{"compound": "Li7Ni", "space_group": "Fm-3m, No. 225", "system": "lattice parameters set to NiAg7 values", "method": "DFT (LDA)", "computed band gap [eV]": 0.00}
{"compound": "SnPbSi2O8", "space_group": "P2/m", "method": "PET-OMAD-S (machine-learned potential)", "Hill-averaged shear modulus GH [GPa]": 112.2, "E_VRH [GPa]": 287.0, "VRH Poisson's ratio": 0.279, "longitudinal wave speed cL in a polycrystal [km/s]": 7.334, "polycrystalline transverse sound velocity [km/s]": 4.061, "Debye temperature ΘD from the average sound velocity [K]": 617.6}
{"compound": "AuBr2ClNa4", "space_group": "P2/m, No. 10", "method": "DFT-PBEsol", "V/N [Å3/atom]": 25.2}
{"compound": "ZrF4", "space_group": "Fddd", "system": "on the lattice of PtF4", "method": "DFT-HSE06", "computed Eg^dir [eV]": 7.790}
{"compound": "GePdSc", "space_group": "P-62m, No. 189", "system": "lattice parameters set to TiPdGe values", "method": "DFT-r2SCAN", "density of states N(E) averaged over approximately EF ± 0.2 eV [states/eV per atom]": 0.543}
{"compound": "AlCuSr2", "space_group": "R3m, No. 160", "method": "DFT-PBEsol", "formation energy [eV atom⁻¹]": -0.12}
{"compound": "NiSiZn2", "space_group": "I4/mmm, No. 139", "method": "r2SCAN+rVV10", "density of states N(E) averaged over approximately EF ± 0.2 eV [states/eV per atom]": 0.375, "average vF [10⁵ m/s]": 7.015}
{"compound": "ordered In0.5Al0.5S", "space_group": "Ima2, No. 46", "method": "DFT-PBEsol", "mean high-frequency relative permittivity": 8.857, "n_avg (long-wavelength limit, mean over directions)": 2.976}
{"compound": "AlB2-type B2V", "space_group": "P6/mmm, No. 191", "method": "DFT-r2SCAN", "bulk resistivity × MFP, c direction [10⁻¹⁶ Ω m²]": 6.166}
{"compound": "BiCl6CsPb", "space_group": "P312, No. 149", "method": "PET-MAD-S 1.6 (machine-learned potential)", "bulk modulus B0 [GPa]": 12}
{"compound": "CuRh2W", "space_group": "I4/mmm, No. 139", "method": "BEEF-vdW", "lowest optical-branch frequency at the BZ center (negative for an imaginary mode) [cm^-1]": 128.8}
{"compound": "CGaMo2 MAX phase", "system": "(0001) in-plane biaxial strain of -1%", "method": "DFT-r2SCAN", "computed band gap [eV]": 0.00, "expt.": "unstrained CGaMo2 (P63/mmc): band gap = 0 eV (a metal, no gap)"}